CaAuSb (P63/mmc): calculated and measured properties

Lattice constant c: expt.: 7.789 Å (diffraction) | calculated: GGA-PBEsol 8.019 Å
Lattice constant a: expt.: 4.606 Å (diffraction) | calculated: GGA-PBEsol 4.628 Å
Volume: expt.: 23.85 Å³/atom (diffraction) | calculated: r2SCAN+rVV10 25.11 Å³/atom; PET-OMAD-S (machine-learned potential) 24.7 Å³/atom; GGA-PBE 26.17 Å³/atom; r2SCAN meta-GGA 25.63 Å³/atom; GGA-PBEsol 24.79 Å³/atom; DFT-LDA 23.87 Å³/atom